With GFN1-xTB (tight binding), we obtain for zinc-blende indium nitride a Hill shear modulus of 30.81 GPa, an isotropic Young's modulus in the Voigt–Reuss–Hill (VRH) scheme of 81.62 GPa, a single-crystal elastic constant C11 of 110.4 GPa, a single-crystal elastic constant C12 of 61.00 GPa and a single-crystal elastic constant C44 of 35.71 GPa. With B3LYP, we obtain for MoSSe (space group P3m1, #156) a calculated electronic band gap of 0.00 eV. Measurements on MoSSe (Janus 1H monolayer, P3m1) find an optical gap of 1.75 eV (monolayer, 77 K, photoluminescence). With GGA-PBEsol, we obtain for BaSrTi2O6 (BST50) (space group Fm-3m, #225) (-1.6% uniaxial strain along [001]) a calculated electronic band gap of 1.68 eV. Experimentally, Ba0.5Sr0.5TiO3 (alloy, Pm-3m) has an optical gap of 3.96 eV (film). With GGA-PBE, we obtain for berlinite aluminum phosphate a m_e* of 0.51 mₑ.